According to r2SCAN+rVV10, AgNa2SbBr6 (space group C2/m) has an E_f of -1.1 eV atom⁻¹.
According to r2SCAN, Nb3Ba2KO10 (space group Amm2) has a theoretical density of 5.36 g/cm³ and a cohesive energy of 6.31 eV atom⁻¹.
When Ba2CaWO6 (I4/m) is measured, the band gap is 3.6 eV (powder, diffuse reflectance). At the PBE level, Ba2CaWO6 (space group Fm-3m) shows a calculated energy band gap of 2.8 eV.
At the HSE06 level, NbAl2O5F (space group C2/m) shows a calculated energy band gap of 4.9 eV.
At the r2SCAN level, Mn2Sr2As2O (space group P21/m) shows a largest local moment of 3.93 Bohr magnetons, a spontaneous magnetization of 0.00 T and an E(lowest non-FM order) − E(FM) of -460 meV per magnetic atom.
According to r2SCAN, IrNa2O4 (space group P-1) has a largest local moment of 0.92 Bohr magnetons, a spontaneous magnetization of 0.00 T and an E(lowest non-FM order) − E(FM) of -135 meV per magnetic atom.
According to r2SCAN+U, VCrO3 (space group P-1) has an E_f of -2.4 eV atom⁻¹.
At the r2SCAN+rVV10 level, Hf2BrCl5 (space group Amm2) (no spin) shows an atomic volume of 27 Å³ per atom.
At the r2SCAN level, CrBi2Ba3O3 (space group P-6m2) shows an atomic volume of 26 Å³ per atom.
According to r2SCAN+D4, chalcopyrite LiGaTe2 (space group I-42d) has a magnetic moment of 0.0 μB/atom.
At the r2SCAN level, Ir2LiB2 (space group I4/mmm) shows an atomic volume of 11 Å³ per atom.
At the PBE level, PtW (space group P4/mmm) shows an atomic volume of 16 Å³ per atom.
At the r2SCAN level, TiAgF5 (space group Imm2) shows an atomic volume of 16 Å³ per atom.
According to r2SCAN+U, Lu2CeLaO6 (space group Pmc21) (remark: the magnetic order is undecided) has a magnetic moment of 0.1 μB/atom.
At the r2SCAN level, Co2Ni3Li2O8 (space group P-1) shows a magnetic moment of 0.0 μB/atom.
According to r2SCAN, BiHf5 (space group P-62m) has an E_f of 0.0 eV atom⁻¹.
According to r2SCAN+D4, Ge2Te (space group R3m) has a theoretical density of 5.73 g/cm³ and a N(E_F) of 0.09 per eV per atom.
According to HSE06, GaSi8P (space group R3m) has a calculated min. direct gap of 1.94 eV.
According to PBE, SnPb2F6 (space group Imm2) has an E_f of -2.3 eV atom⁻¹.
As measured, Be3Nb (R-3m) has a density of 4.726 g/cm³ (X-ray density). According to r2SCAN, Be3Nb (space group R-3m) has a theoretical density of 4.74 g/cm³, a decomposition energy ΔE_d (compound minus competing phases) of -47 meV/atom, a cohesive energy of 4.72 eV atom⁻¹ and a N(E_F) of 0.29 per eV per atom.
At the r2SCAN level, Li4SiO4 (lithium orthosilicate) (space group Cmcm) shows a decomposition energy per O2 released of 10.73 eV per molecule and a first-stage gravimetric O2 release capacity of 31.6 %.
At the r2SCAN level, In2CuLiSe4 (space group I-4) shows an E_f of -0.8 eV atom⁻¹.
At the an optimally tuned hybrid with spin-orbit coupling level, Cs2Si2O3S2 (space group Cmc21) shows a calculated energy band gap of 6.6 eV.
As measured, Co2NbAl (Fm-3m) has an ordered moment of 0.67 μB (for Co) and a saturation moment per atom of 0.3375 μB. According to r2SCAN, Heusler Co2NbAl (space group Fm-3m) has a largest local moment of 1.20 Bohr magnetons, a spontaneous magnetization of 0.45 T, an absolute DOS spin polarization at E_F of 100 % and an E(lowest non-FM order) − E(FM) of 120 meV per magnetic atom.
According to r2SCAN+rVV10, LiAg2DyCl6 (space group R3) has an E_f of -1.7 eV atom⁻¹.
At the r2SCAN level, K2NaNbO2(O2)2 (space group P21) shows a magnetic moment of 0.0 μB/atom.
As measured, HfGa2 (I41/amd) has a volume of 17.36 Å³/atom (diffraction). At the r2SCAN level, HfGa2 (space group I41/amd) shows an atomic volume of 17 Å³ per atom.
At the r2SCAN level, Cu2Sc7Te2 (space group Imm2) shows a calculated energy band gap of 0.0 eV.
In the lab, BaFe2O4 (Cmc21) shows an ordered moment of 3.74 μB (gamma, stuffed tridymite, orthorhombic Cmc2_1, for Fe, 300 K, neutron powder diffraction). At the r2SCAN+U level, BaFe2O4 (barium monoferrite) (space group Cmc21) shows a largest local moment of 3.67 Bohr magnetons, a spontaneous magnetization of 0.00 T and an E(lowest non-FM order) − E(FM) of -313 meV per magnetic atom.
According to r2SCAN, MgGeF6 (magnesium hexafluorogermanate) (space group Pna21) has a theoretical density of 3.86 g/cm³, a decomposition energy ΔE_d (compound minus competing phases) of 31 meV/atom and a cohesive energy of 4.47 eV atom⁻¹.
At the optB86b-vdW level, CaThPt2Sb2 (space group P-4m2) shows an atomic volume of 25 Å³ per atom.
According to r2SCAN, BaLi4As2 (space group R-3m) has a magnetic moment of 0.0 μB/atom.